HSE06 run on Li5Pd (P-62m) finished: E_f = -0.22 eV atom⁻¹
r2SCAN run on Ru2RhNiAl4 (Pmm2), -2% strain applied along the [100] axis finished: E(ε) − E(0) = 4.800 meV per atom, uniaxial normal stress (compression negative) = -5.987 GPa
PET-OMAD-S+D3(BJ) (machine-learned potential) run on LaAg2InO4 (P-3m1) finished: C44 = 2.38 GPa, ν_H = 0.446
PBEsol run on AuCu7 (Fm-3m) finished: V/N = 12.1 Å^3/atom
MACE-MPA-0 (machine-learned potential) run on C11b MoGe2 finished: V/N = 15.7 Å^3/atom; vs lab value: MoGe2 (Pnma): volume 15.65 Å³/atom (diffraction)
HSE06 run on CsK2Rb2F5 (C2/m) finished: calculated min. direct gap = 7.787 eV
DD-r2SCANH run on YGaCO (R-3m) finished: calculated band gap E_g = 1.81 eV
HSE06 run on CdHg2ZnSTe3 (Amm2) finished: hole conductivity effective mass (directional harmonic mean) = 0.119 m0, mixing energy relative to Cd3ZnSTe3 and Hg3ZnSTe3 in the Amm2 structure = 9.365 meV per atom